DFT results

Q: What does r2SCAN+rVV10 give for Mn₂AsBr (space group P3m1, No. 156)?
A: The magnetization M is 0.00 Bohr magnetons per atom.

Task: estimate the HSE06@PBE result for HfSnO4 (space group Cmmm).
Answer: calculated band-gap energy 3.91 eV

Task: estimate the MS2 result for YAlGe (space group I4₁md, No. 109) (lattice parameters set to LaAlGe values).
Answer: DOS within ~0.2 eV of EF 0.226 states/eV per atom

Q: What does DFT (PBE) give for AgGaO₂ (space group I4̄2d, No. 122)?
A: The E_f is -1.16 eV/atom.

Task: estimate the HSE06@PBE result for a sheet of In2GaSe2S (+1.5% uniaxial strain along a shortest lattice vector, other dimensions held).
Answer: calculated Eg^dir 2.385 eV

Q: What does MS2 give for β-LiAl (under 4 GPa pressure)?
A: The calculated band-gap energy is 0.00 eV.
Experimentally, LiAl (NaTl type, Fd-3m) at ambient pressure has a band gap of 0 eV (metallic, no gap).

Task: estimate the SevenNet-0 (machine-learned potential) result for NbSiC₂ (space group P3m1, No. 156) (remark: without LO-TO splitting).
Answer: maximum zone-center phonon frequency (no LO-TO splitting) 797 cm^-1

Q: What does r2SCANh give for CrSiTe₃ (space group R3̄, No. 148)?
A: The maximum local spin moment is 3.394 μB.
In the lab, it shows an ordered moment of 2.86 μB (layered rhombohedral, single crystal, for Cr, 2 K, dc magnetization).